We ran PET-OMat-S (machine-learned potential) on FeNi2V (space group P4/mmm) and found that its energy of formation is -0.19 eV/atom. We ran HSE06 hybrid DFT on rock-salt CNb and found that its density of states within about 0.4 eV of the Fermi level is 0.295 states/eV per atom. When Sc4CoZnGa2 (space group R-3m) is calculated with r2SCAN meta-GGA, the density of states within about 0.4 eV of the Fermi level is 0.420 states/eV per atom, the spin polarisation near the Fermi level is 3.65 % and the largest spin moment on one atom is 1.580 μB. We ran M06-SX on bcc Cr and found that its computed band gap is 0.00 eV. Experimentally, Cr (Im-3m) has a band gap of 0 eV (bcc, a metal, no gap). When Ag2SiTeSe2 (space group Cmc21) is calculated with r2SCAN meta-GGA, the volume is 26.7 Å³/atom. When Ba3PtPd4Au4 (space group C2/m) (1 + 1 superlattice) is calculated with r2SCAN meta-GGA, the volume is 21.6 Å³/atom. When CeZrS4 (space group P4/mmm) (1 + 1 superlattice) is calculated with r2SCAN meta-GGA, the density is 4.547 g/cm³, the mean distance to the nearest neighbour is 2.742 Å, the lattice constant a is 4.513 Å, the lattice constant c is 6.446 Å, the mean distance from Ce to its 8 nearest neighbours is 2.822 Å and the mean distance from Zr to its 8 nearest neighbours is 2.725 Å. When CoGe2PdPt6Si2 (space group P1) (2 + 2 superlattice) is calculated with PET-OMat-S (machine-learned potential), the bulk modulus is 142 GPa. When Rh3Ni (space group Pm-3m) is calculated with r2SCAN meta-GGA, the net moment is 0.72 μB/atom. When AlTa2W (space group P4/mmm) is calculated with PET-OMat-S (machine-learned potential), the volume is 17.0 Å³/atom. We ran PET-OMat-S (machine-learned potential) on CoNiW8 (space group P4/m) (1 + 1 superlattice) and found that its shear modulus (Hill average) is 80.97 GPa, its Young's modulus (Hill average) is 219.8 GPa, its Poisson's ratio (Hill average) is 0.357, its longitudinal speed of sound in a polycrystal is 4.594 km/s, its transverse speed of sound in a polycrystal is 2.165 km/s and its elastic Debye temperature is 292.4 K. When CoW4 (space group I4/m) is calculated with PET-OMat-S (machine-learned potential), the energy of formation is 0.20 eV/atom. When PdRu (space group P-3m1) (4 + 4 superlattice) is calculated with N12, the volume is 14.1 Å³/atom. We ran r2SCAN meta-GGA on α-BMo and found that its energy of formation is -0.53 eV/atom. In experiments on it, the formation enthalpy is -104 kJ/mol (at 298 K). When ordered Ta0.5Nb0.5Mo3 (space group P4/mmm) (2 + 2 superlattice) is calculated with r2SCAN meta-GGA, the density of states within about 0.4 eV of the Fermi level is 0.503 states/eV per atom. When Ag4FeHf (space group F-43m) is calculated with HSE06 hybrid DFT, the density of states within about 0.4 eV of the Fermi level is 0.672 states/eV per atom, the spin polarisation near the Fermi level is -34.64 % and the largest spin moment on one atom is 3.364 μB.